Computed values

Q: What does RPBE give for S incorporated on the N sublattice (site 1 of 2) in YSc2N3 (yttrium scandium nitride) in C2/m, no. 12 (1 out of 15) (remark: doubtful: it includes the strain energy of another functional's geometry)?
A: The substitution energy is 0.26 eV.

Q: What does PBE give for the (1 0 0) surface plane of epsilon-Ti2N in P42/mnm, no. 136 (12.4-Å-thick slab)?
A: The mean distance to the nearest neighbour is 2.059 Å, the distance between the film's outermost nuclei is 11.38 Å and the shortest distance between two atoms is 1.978 Å.

Q: What does PBE give for the (1 0 0) surface plane of ordered Sn0.25Ge0.75 in Pmn21, no. 31 (hydrogen-terminated film, 6.3 Å thick)?
A: The electron affinity is 3.28 eV.

Task: estimate the SevenNet-0 (machine-learned potential) result for a neutral N vacancy defect (next to 3 Ga and 1 In) in InGa2N3 (indium gallium nitride) in P63mc, no. 186 (36-atom supercell, elemental reference states).
Answer: formation energy 2.76 eV

Task: estimate the PBEsol result for a nanosheet of PbSb2Te4.
Answer: ionization potential 5.10 eV

Q: What does PBE give for the (1 0 0) surface plane of Ca2Pd2Ge (calcium palladium germanide) in Fdd2, no. 43 (7.4-Å-thick slab) (remark: doubtful: it includes the strain energy of another functional's geometry)?
A: The surface energy is 1.08 J/m².

Task: estimate the PBE+D3(BJ) result for Sr2NF in R-3m, no. 166.
Answer: mean electron effective mass 0.33 electron masses

Q: What does HSE06 give for ordered Al0.5In0.5P in P-4m2, no. 115?
A: The computed band gap is 2.33 eV.
In the lab, Al0.5In0.5P (alloy, F-43m) shows a smallest direct gap of 2.61 eV (film, 6e+17 carriers per cm³, p-type cladding layer in laser structure, photoreflectance).

Task: estimate the optB88-vdW result for a neutral Se vacancy defect in ZrSnS3Se in P3m1, no. 156 (24-atom supercell, elemental reference states) (remark: doubtful: it includes the strain energy of another functional's geometry).
Answer: formation energy 0.98 eV

Task: estimate the LDA result for BaCa2Sb2 (barium calcium antimonide) in P-3m1, no. 164.
Answer: computed band gap 1.04 eV

Task: estimate the LDA result for the (110) surface of TiAg in P4/nmm (8.0 Å film).
Answer: work function 4.28 eV

Task: estimate the PBE+D3(BJ) result for δ-GaSe in P63mc, no. 186.
Answer: mean electron effective mass 0.11 electron masses
Experimentally, GaSe (phase not stated) has an electron mass of 0.3 m_e (along c, direct-gap conduction band minimum).

Q: What does PBEsol give for a neutral Cu vacancy defect in ZrCuSiAs in P4/nmm, no. 129 (32 atoms per supercell)?
A: The density of states within about 0.4 eV of the Fermi level is 0.200 states/eV per atom.

Q: What does PET-OMAD-S (machine-learned potential) give for Ta2WSi6 (tantalum tungsten silicide) in C222, no. 21?
A: The shear modulus (Hill average) is 128.7 GPa and the Young's modulus (Hill average) is 314.9 GPa.

Task: estimate the LDA result for Heusler MnNi2Sb in Fm-3m, no. 225.
Answer: density of states within about 0.2 eV of the Fermi level 0.524 states/eV per atom, mean Fermi velocity 4.719 10⁵ m/s, spin polarisation near the Fermi level -6.05 % and largest spin moment on one atom 3.265 μB

Task: estimate the PET-MAD-S 1.6+D3(BJ) (machine-learned potential) result for the (0 1 0) surface plane of Cd2HgSeTe2 in Imm2, no. 44 (6.9-Å-thick slab).
Answer: surface energy 0.40 J/m²

Task: estimate the PBEsol result for β-CoAl.
Answer: density of states within about 0.2 eV of the Fermi level 0.407 states/eV per atom and mean Fermi velocity 2.911 10⁵ m/s

Task: estimate the PBE result for a nanosheet of Ga6TeSe5.
Answer: formation energy -0.54 eV per atom

Q: What does PBEsol give for Y2Sc2InN5 in R3m?
A: The lattice constant a is 3.312 Å and the lattice constant c is 39.99 Å.

Q: What does PBE give for Pd3CuSn4 in P-3m1?
A: The lattice constant a is 4.100 Å, the lattice constant c is 11.17 Å, the density is 8.758 g/cm³, the mean distance to the nearest neighbour is 2.735 Å and the shortest distance between two atoms is 2.710 Å.

Q: What does PBE give for a neutral Ni vacancy defect (site 1 of 3) in Ni3SO6 in R3, no. 146 (40 atoms per supercell)?
A: The computed widest gap near the Fermi level is 0.282 eV and the computed gap between filled and empty levels is 0.282 eV.

Task: estimate the r2SCAN result for MgSnZn6O8 (magnesium tin zinc oxide) in Cm, no. 8.
Answer: formation energy -1.69 eV per atom

Task: estimate the HSE06@PBE result for chalcopyrite AgGaS2 in I-42d, no. 122.
Answer: computed smallest direct gap 2.034 eV
When AgGaS2 (I-42d) is measured, the band gap is 2.7 eV (300 K, thermal gap).

Task: estimate the r2SCAN+rVV10 result for Ga substituting for Pb in TaPbS2 in P63/mmc (25% Ga).
Answer: density of states within about 0.4 eV of the Fermi level 0.309 states/eV per atom

Task: estimate the rVV10 result for As incorporated on the Te sublattice (site 3 of 5) in Ge2InSbTe5 in P3m1, no. 156 (1 out of 20).
Answer: substitution energy 0.49 eV

Task: estimate the LDA result for the (0 0 1) surface plane of PdSb2 (palladium antimonide) in C2/c, no. 15 (6.0-Å-thick slab) (remark: doubtful: it includes the strain energy of another functional's geometry).
Answer: surface energy 0.96 J/m²

Task: estimate the PBE result for Li3GaAl2O6 (lithium gallium aluminum oxide) in C2/m, no. 12.
Answer: volume 8.7 Å³ per atom

Q: What does PBE give for the (1 1 0) surface plane of cubic ZnSe (12.2-Å-thick slab)?
A: The mean distance to the nearest neighbour is 2.441 Å, the distance between the film's outermost nuclei is 10.48 Å and the shortest distance between two atoms is 2.413 Å.

Task: estimate the r2SCAN result for Sr incorporated on the Ba sublattice in BaB6 (barium boride) in Pm-3m, no. 221 (1 out of 4).
Answer: lattice constant a 4.250 Å, mean distance from the doped site to its 24 nearest neighbours 3.127 Å and change in volume per atom -1.279 %

Q: What does PBE give for tetragonal BaTiO3?
A: The computed band gap is 1.85 eV.
In the lab, it shows a band gap of 3.55 eV (polycrystal, optical band gap).

Q: What does PBEsol give for P incorporated on the C sublattice in TaNbC (tantalum niobium carbide) in P3m1, no. 156 (1 out of 9)?
A: The substitution energy is 1.42 eV.

Q: What does PBEsol give for hexagonal Ni2P?
A: The volume is 10.8 Å³ per atom.
As measured, it has a volume of 11.17 Å³/atom (diffraction).